* zinc-blende beryllium selenide, +2.4% biaxial strain in the (111) plane, other dimensions held: r2SCAN (remark: without LO-TO splitting) highest zone-center phonon frequency 476 cm-1; vs experiment: BeSe (F-43m): highest zone-centre phonon 501 cm⁻¹ (film, Raman scattering)
* Sb$_2$CrO$_2$Te$_3$ [I4/mmm, No. 139], on the lattice of Sb2CrO2Se3: r2SCAN net magnetic moment 0.4 μB/atom
* CdAuCsSe$_2$ [Cmme, No. 67], -0.75% biaxial strain in the (001) plane: r2SCAN calculated band gap 2.2 eV
* Ba3AsBr3 [Pm-3m]: PBEsol (remark: doubtful) mean electronic relative permittivity 5.828, long-wavelength refractive index (mean over directions) 2.414
* V$_2$TaHfGe$_2$ [P4mm, No. 99]: LDA density of states within about 0.2 eV of the Fermi level 0.395 states/eV per atom
* InCu$_5$Ge [P4/mmm, No. 123]: HSE06 calculated band gap 0.0 eV
* ordered LiMg$_{0.5}$Hg$_{0.5}$Bi [P-4m2, No. 115]: PBEsol volume 26 Å³/atom
* GaPt$_5$ [P2/m, No. 10]: r2SCAN lattice constant a 3.955 Å, lattice constant b 3.936 Å, lattice constant c 6.135 Å, density 19.20 g/cm³, mean distance to the nearest neighbour 2.724 Å, mean distance from Ga to its 12 nearest neighbours 2.753 Å
* RhTiGe [P-62m, No. 189]: PET-MAD-S 1.6 (machine-learned potential) formation energy -0.8 eV/atom
* ordered CaSe$_{0.5}$Te$_{0.5}$ [P-6m2, No. 187]: rMS-RPBEl volume 38 Å³/atom
* BAlAs$_2$ [Pmm2, No. 25], +3% biaxial strain in the (001) plane: DD-RSH-CAM calculated smallest direct gap 0.841 eV
* Mg2AgZn2Hg [C2/m], +2.25% biaxial strain in the (001) plane: HISS calculated band gap 0.0 eV